r²SCAN run on PtPdCoNi (Imma, #74) finished: density of electronic states g(E) within roughly 0.4 eV on either side of the Fermi level = 0.874 states/eV per atom, spin polarisation in the vicinity of the Fermi level = -68.92 %, highest Gamma-point phonon wavenumber of the calculated cell = 264.7 cm⁻¹, largest single-site spin moment (m_max) = 2.258 Bohr magnetons
PBEsol run on L12 PtNi3, -2% biaxial strain in the (110) plane (remark: without LO-TO splitting) finished: highest phonon wavenumber at q = 0 (without LO–TO splitting) = 290 cm⁻¹
LDA run on dicobalt silicide (Co2Si) (Fm-3m, #225) finished: cell volume per atom = 11 Å^3/atom [observed: Co2Si (Pnma): volume = 10.89 Å³/atom (diffraction)]
HSE06 run on NbReMo2Se8 (Pmm2, #25), -1.5% biaxial strain in the (010) plane finished: density of electronic states g(E) within roughly 0.4 eV on either side of the Fermi level = 0.303 states/eV per atom